Simulation summary

- Ti4TaCo3 (space group P4/mmm), +1.6% uniaxial strain along [110]: EAM (force field) (remark: doubtful) atomic volume 15.2 Å³ per atom
- InCu2Sc3 (space group #123): GGA-PBEsol atomic volume 18.2 Å³ per atom
- AuIn2 (space group Fm-3m): OFR2 atomic volume 23.3 Å³ per atom; vs measured: volume 22.91 Å³/atom (diffraction)
- YLa3O (space group #221), at 1 GPa: MACE-MPA-0 (machine-learned potential) atomic volume 27.4 Å³ per atom
- Mo2Ge (space group #164): HSE03 atomic volume 15.1 Å³ per atom
- In2AlGaPAs3 (space group #25): r²SCAN atomic volume 24.8 Å³ per atom
- SbP (space group P-3m1): optB88-vdW atomic volume 28.8 Å³ per atom
- YbNi4Cd (space group F-43m), -3% biaxial strain in the (111) plane: HSE atomic volume 13.7 Å³ per atom